Simulation summary

At the r2SCAN level, CaZnF₅ in C2/c shows a mean atomic volume of 14.2 Å³/atom. At the PBEsol level, 211 MAX phase Hf₂AlC shows a mean atomic volume of 16.3 Å³/atom. At the PET-OMat-S (machine-learned potential) level, ScZrTi₂Sb₂ in I4mm shows a mean atomic volume of 20.9 Å³/atom. At the WC level, NaLuTe2 in R-3m shows a hole effective mass (harmonic mean over directions) of 0.288 m0. According to LDA, ZrRuFeSn in F-43m has a bulk elastic modulus of 214 GPa. According to PET-OMAD-S (machine-learned potential), In₃Ga₂P₄Sb in R3m has a lowest zone-center optical phonon frequency (negative if imaginary) of 27.76 cm^-1. At the HSE03 level, SOCl2 in P21/m (at 2 GPa) shows a theoretical bandgap of 3.98 eV. According to r2SCAN, SnHfSi₂O₈ in Cmmm has a ρ_calc of 6.673 g/cm3, a mean nearest-neighbour distance of 1.838 Å, a unit-cell edge length a of 6.309 Å, a lattice parameter b of 6.460 Å, a cell parameter along the c axis of 5.878 Å and a mean bond length between the Hf site and its 6 nearest neighbours of 2.043 Å. At the r2SCAN+SOC level, PdAuAgIn in I4̄m2 (under biaxial strain of -1.2% in the (100) plane) shows a theoretical bandgap of 0.00 eV. According to r2SCAN, Cd₆TiO₈ in Fm3̄m (remark: without LO-TO splitting) has a maximum zone-center phonon frequency (no LO-TO splitting) of 581 cm^-1. According to Tersoff (force field), 21R-SiC in R3m (under uniaxial strain of +1.2% in the [11̄00] direction) has a mean atomic volume of 10.4 Å³/atom. In the lab, unstrained SiC (P3m1) shows a volume of 10.34 Å³/atom (diffraction). At the HSE06+D3(BJ) level, Si₂Sb₂TeSe₅ in P1 (at 2 gigapascals) shows a theoretical lowest direct bandgap of 0.714 eV.